{"compound": "Hg2SeTe", "space_group": "#5", "method": "DFT-PBEsol", "cell volume per atom [Å³/atom]": 31.7}
{"compound": "Cu2O3Sr", "space_group": "#65", "system": "under uniaxial strain of +3% in the [001] direction", "method": "DFT-PBEsol", "cell volume per atom [Å³/atom]": 13.4}
{"compound": "Nb2O5", "space_group": "P-1", "method": "HSE06+D3", "remark": "doubtful: a label or description may not fit the structure that was computed", "cell volume per atom [Å³/atom]": 13.2, "experiment": "Nb2O5 (C2/c): volume = 11.91 Å³/atom (diffraction)"}
{"compound": "HgS", "space_group": "I-4m2", "method": "HSE03", "cell volume per atom [Å³/atom]": 26.1, "experiment": "HgS (F-43m): volume = 25.05 Å³/atom (diffraction)"}